Simulation summary

hexagonal sodium magnesium oxide Na6MgO4 (P63mc) by DFT (r2SCAN) => r2SCAN gap without the coupling 2.87 eV
orthorhombic Ba2OSe (Cmc21) by DFT (r2SCAN) => r2SCAN gap without the coupling 2.40 eV
monoclinic potassium silver zirconium selenide KAgZrSe3 (P21/m) by DFT (r2SCAN) => r2SCAN gap without the coupling 0.71 eV
tetragonal BaLaSe2F (P4/nmm) by DFT (r2SCAN) => r2SCAN gap without the coupling 0.56 eV
tetragonal lithium barium hafnium sulfide Li2BaHfS4 (I-42m) by DFT (r2SCAN) => r2SCAN gap without the coupling 3.31 eV
Na2CeSc2Se6 (C2/m) by DFT (r2SCAN) => r2SCAN gap without the coupling 1.05 eV
trigonal potassium sodium cerium fluoride KNaCeF6 (P-3) by DFT (r2SCAN) => r2SCAN gap without the coupling 2.82 eV
orthorhombic YbAcON (Pca21) by DFT (r2SCAN) => r2SCAN gap without the coupling 0.17 eV
rhombohedral yttrium silver telluride YAg3Te3 (R-3) by DFT (r2SCAN) => r2SCAN gap without the coupling 1.41 eV
tetragonal LaGaO2S (P4mm) by DFT (r2SCAN) => r2SCAN gap without the coupling 1.83 eV
MgGa2SiN4 (I-42m) by DFT (r2SCAN) => r2SCAN gap without the coupling 3.32 eV
monoclinic thallium yttrium bismuth selenide Tl3YBi2Se6 (C2/m) by DFT (r2SCAN) => r2SCAN gap without the coupling 1.02 eV
monoclinic C10H18N8S2 (C2/c) by DFT (r2SCAN) => r2SCAN gap without the coupling 4.00 eV
monoclinic La2(HPO3)3·H2O (C2/c) by DFT (r2SCAN) => r2SCAN gap without the coupling 5.44 eV
tetragonal K5CuO2Se (P4/mmm) by DFT (r2SCAN) => r2SCAN gap without the coupling 1.52 eV
GeSe (Pmmn) by DFT (r2SCAN) => r2SCAN gap without the coupling 0.25 eV; vs measured: GeSe (Pnma): band gap 1.08 eV (powder, optical reflectance)